formula, space group, case, observed, theory, average volume per atom [Å³ per atom]
Hg3MgSTe3, Amm2, -, -, SCAN, 32
rhombohedral LaOF, -, -, volume 15.96 Å³/atom (diffraction), rev-vdW-DF2, 16
1T-TaS2, P-3m1, -, TaS2 (Fmm2): volume 35.06 Å³/atom (diffraction), LDA, 18
SbSe2, C2/m, +2% biaxial strain in the (001) plane, -, PBEsol+D3(BJ), 25
BaAg2As2, I4/mmm, -0.8% uniaxial strain along [001], "unstrained BaAg2As2 (I4/mmm): volume 23.02 Å³/atom (295 K, diffraction)", optB88-vdW, 24
C6H6N2O4S, Cc, at 3 GPa, "C6H6N2O4S (Cc) at ambient pressure: volume 10.65 Å³/atom (291 K, diffraction)", HSE06+D3, 9
Na3Ba3Sb2Bi, P-62m, at 3 GPa, -, LDA, 31
La2PdPtGe2N2, P-4m2, -1.6% uniaxial strain along [110], -, PET-OMat-S (machine-learned potential), 18